Ag5SbS4 (space group C2/m) (+2% uniaxial strain along [100]) was studied in PBEsol, where its volume equals 19.3 Å³ per atom. In experiments on unstrained Ag5SbS4 (Cmc21), the volume is 21.06 Å³/atom (diffraction).

Li2IrMg (space group F-43m) was studied in LDA, where its formation energy equals -0.13 eV per atom.

SnGeSi4N8 (space group Pm) (+1% uniaxial strain along [100], other dimensions held) was studied in mBJ (remark: doubtful), where its hole mass (harmonic mean over directions) equals 1.737 m_e.

Within rVV10, CO2 (space group P4_2/mnm) is found to have a bulk modulus of 10 GPa. When CO2 (I, Pa-3) is measured, the bulk modulus is 6 GPa (high-pressure phase, zero-pressure value).

VSCl (space group C2/m) was studied in MVS, where its theoretical band gap equals 0.00 eV.

NiPd3Ti2Ge3 (space group Amm2) (+3% isotropic strain within the (001) plane) was studied in PBEsol, where its volume equals 15.3 Å³ per atom.

VTiTa2O8 (space group Cmmm) was studied in r2SCAN-L, where its density of states within about 0.4 eV of the Fermi level equals 0.400 states/eV per atom, its spin polarisation near the Fermi level equals 72.12 % and its largest spin moment on one atom equals 2.214 μB.

HgSr2Ge (space group Fm-3m) was studied in PBEsol (remark: doubtful), where its extinction coefficient at 589 nm equals 3.773 and its extinction coefficient at 193 nm equals 1.589.